Calculated properties

r2SCAN+D3(BJ)-ATM run on Mg₂CdZnSe₄ (11-20) (space group P3m1, trigonal), 6.3 Å slab finished: electron affinity (EA) = 3.40 eV
vdW-DF-C09 run on ZnCu₃O₄ (space group Pm-3m, cubic) finished: incompressibility = 202 GPa
rVV10 run on molybdenum(III) bromide (space group Pmmn, orthorhombic), neutral Va_Br center (site 3 of 4), 32-atom supercell finished: mean outward relaxation of the nearest neighbours around the defect = -0.028 Å, maximum host-atom displacement = 0.242 Å
HSE06 run on Y₅Ir₄In (space group P4/mmm, tetragonal) finished: calculated band gap Eg = 0.00 eV
PBEsol run on HfPtSi₂ (0 1 0) (space group Pmn2₁, orthorhombic), 11.4 Å slab finished: surface formation energy = 1.99 J m-2
r2SCAN+rVV10 run on Y₆PSe₃S₂ (0 1 0) (space group C2/m, monoclinic), 5.9 Å slab finished: surface formation energy = 1.19 J m-2
HSE06 run on SrAg₄Ge₂ (space group P2/m, monoclinic), neutral Va_Ge center, pure-element reservoirs, 28-atom supercell (remark: doubtful: it includes the strain energy of another functional's geometry) finished: formation enthalpy = 0.84 eV
PBEsol run on TiRuSi (1 0 0) (space group Pnma, orthorhombic), 12.1 Å slab finished: electronic density of states near the Fermi level (within about 0.2 eV) = 0.777 states/eV per atom
PBEsol run on B2 CoGa (space group Pm-3m, cubic), Si_Ga center, 1 in every 16 substituted finished: unit-cell edge length a = 2.835 Å, average distance from the dopant site to its 8 nearest neighbors = 2.390 Å, change in cell volume per atom = -0.489 %
r2SCAN+D3(BJ) run on Ir₃Zn (1 0 0) (space group I4/mmm, tetragonal), 9.6 Å slab finished: E_vac − EF = 5.35 eV
r2SCAN run on Pd₇Al (space group Fm-3m, cubic), neutral Pd_Al center, Al-rich environment, 32 atoms per supercell (remark: doubtful) finished: formation enthalpy = 2.74 eV
PBEsol+SOC run on vanadium(IV) selenide, freestanding sheet finished: largest on-site spin moment = 0.980 μB, highest atom-resolved orbital moment mL in absolute value = 0.003 μB
HSE06 run on Sr₂AuN (space group R3m, rhombohedral) finished: cell volume per atom = 24.5 Å3/atom; vs experiment: Sr2AuN (Cmcm): volume = 23.61 Å³/atom (diffraction)
r2SCAN run on Zr₂Ni₂Ag (space group P4/mbm, tetragonal) finished: electronic density of states near the Fermi level (within about 0.4 eV) = 0.715 states/eV per atom
PBEsol run on Na₂InGaS₄ (space group I-4, tetragonal) finished: cell volume per atom = 24.3 Å3/atom
rVV10 run on NbW₃S₃Se₅ (space group P3m1, trigonal), N_S center (site 1 of 3), 1 in every 9 substituted finished: electronic density of states near the Fermi level (within about 0.4 eV) = 0.344 states/eV per atom
LDA run on W₄MoO₁₂ (space group I4/mmm, tetragonal) finished: electronic density of states near the Fermi level (within about 0.4 eV) = 0.379 states/eV per atom, spin polarization ratio near the Fermi energy = -13.76 %, largest on-site spin moment = 0.798 μB
HSE06 run on Y2Se3 (space group R-3c), (10-11) surface, 5.9 Å film finished: mean NN distance = 2.758 Å, vertical distance between the film's topmost and bottommost nuclei = 3.765 Å, separation of the closest pair of atoms = 2.702 Å
PBEsol run on Y₃Ag₂In (1 0 1) (space group P4/mmm, tetragonal), 6.8 Å slab finished: E_vac − EF = 3.50 eV
LDA run on W₃RhB₃ (space group Cmcm, orthorhombic), S_B center (next to 2 B), 1 in every 18 substituted (remark: doubtful: it includes the strain energy of another functional's geometry) finished: substitutional energy = 3.45 eV
PET-OMAD-S (machine-learned potential) run on Y₂Pd₁₂BiSb (space group I4/mmm, tetragonal) finished: cell volume per atom = 16.5 Å3/atom
WC run on BaPdP (space group P-6m2), neutral Ba-on-Pd antisite, 24-atom cell (remark: doubtful) finished: electronic density of states near the Fermi level (within about 0.4 eV) = 0.376 states/eV per atom
HISS run on TiNb₂Mo (space group Fm-3m, cubic), W_Nb center, 1 in every 32 substituted finished: electronic density of states near the Fermi level (within about 0.4 eV) = 1.110 states/eV per atom
HSE06 run on Al₄NP₂As (space group Pmm2, orthorhombic), neutral Va_P center (site 2 of 2), 32-atom supercell finished: calculated largest Eg near the Fermi energy = 0.538 eV, calculated HOMO-LUMO energy gap ΔEHL = 0.538 eV, net spin magnetisation per cell = 1 μB, largest on-site spin moment = 0.032 μB
r2SCAN run on Mn2FeGe (space group F-43m), (110) surface, 4.0 Å film finished: calculated band gap Eg = 0.00 eV
HSE06 run on LiTbSe2 (space group R-3m) finished: largest on-site spin moment = 5.903 μB
HSE06+D3 run on AgNCO (space group P2₁/m, monoclinic), Pb_Ag center, 1 in every 8 substituted finished: calculated largest Eg near the Fermi energy = 1.868 eV, calculated HOMO-LUMO energy gap ΔEHL = 1.094 eV, net spin magnetisation per cell = 1 μB, largest on-site spin moment = 0.267 μB
r2SCAN run on GeSi₈C (space group R3m, rhombohedral) finished: electronic density of states near the Fermi level (within about 0.2 eV) = 0.056 states/eV per atom
mTASK run on L12-ordered Au₃Cu finished: calculated band gap Eg = 0.00 eV; vs experiment: band gap = 0 eV (ordered L1_2, metallic, no gap)
PBEsol run on MgCoF₄ (space group Cmmm, orthorhombic), O_F center (next to 1 Co and 2 Mg), +1% equibiaxial strain parallel to (001), a {001} plane of the underlying tetragonal lattice, O doping level 6.25% finished: calculated largest Eg near the Fermi energy = 0.545 eV, calculated HOMO-LUMO energy gap ΔEHL = 0.082 eV
PBEsol run on Pt₈Ag (0001) (space group P-31m, trigonal), 6.8 Å slab finished: E_vac − EF = 5.83 eV
r2SCAN run on CaBiS₂Cl (1 0 0) (space group C2/m, monoclinic), 13.2 Å slab finished: surface formation energy = 0.38 J m-2